1. HBO2 (Cc): r²SCAN atomic volume 7 A^3/atom; vs measured: HBO2 (P21/c): volume = 8.79 Å³/atom (183 K, diffraction)
2. HgSO₄ (Pmn2₁): r2SCAN+rVV10 atomic volume 13 A^3/atom; vs measured: volume = 12.59 Å³/atom (diffraction)
3. thortveitite-type In₂Si₂O₇: r²SCAN atomic volume 12 A^3/atom; vs measured: volume = 11.89 Å³/atom (300 K, diffraction)
4. Li₂ZnGe₃ (Pmn2₁): r²SCAN atomic volume 17 A^3/atom
5. BeO (Pbam): r²SCAN atomic volume 7 A^3/atom; vs measured: BeO (P63mc): volume = 6.90 Å³/atom (diffraction)
6. K₂AgBi (Cmcm): r2SCAN+rVV10 atomic volume 35 A^3/atom; vs measured: K2AgBi (C2221): volume = 35.01 Å³/atom (diffraction)
7. Ni₄Ga₃ (R3̄): r²SCAN atomic volume 12 A^3/atom
8. Li₂BeSiTe₄ (Pc): r²SCAN atomic volume 28 A^3/atom
9. LaZn₂Al₂ (I4/mmm): r²SCAN atomic volume 20 A^3/atom; vs measured: volume = 20.29 Å³/atom (diffraction)
10. Cs₂Ag₂ZrTe₄ (P4₂/mcm): r²SCAN atomic volume 38 A^3/atom; vs measured: Cs2Ag2ZrTe4 (C222): volume = 35.74 Å³/atom (diffraction)
11. TbRh₂P₂ (P4/nmm): r²SCAN atomic volume 16 A^3/atom
12. Cu₂P (Fm3̄m): r²SCAN atomic volume 13 A^3/atom
13. HfSn2 (P6222): r²SCAN atomic volume 22 A^3/atom
14. Ba2CuTeO6 (I4/mmm): r²SCAN atomic volume 14 A^3/atom; vs measured: Ba2CuTeO6 (I4/m): volume = 13.50 Å³/atom (diffraction)
15. MgNiGa₂ (Cmcm): r²SCAN atomic volume 15 A^3/atom
16. Ti₂Mo₂Hg (I4/mmm): LDA atomic volume 16 A^3/atom
17. Cu₃Sb (Cmcm): PBEsol atomic volume 15 A^3/atom
18. CaBrCl (Pca2₁): r2SCAN+rVV10 atomic volume 26 A^3/atom
19. TaO3 (Pm-3m): r²SCAN atomic volume 15 A^3/atom
20. YbSbN₂ (R3̄m): PBE atomic volume 15 A^3/atom
21. La₃LuSb₂ (P4̄m2): r²SCAN atomic volume 32 A^3/atom
22. Na₂BaOsH₆ (F4̄3m): r²SCAN atomic volume 12 A^3/atom
23. ZrSn(BO₃)₂ (R3̄): r2SCAN+rVV10 atomic volume 12 A^3/atom
24. Na₃SF (Pm3̄m): HSE06+D3 atomic volume 16 A^3/atom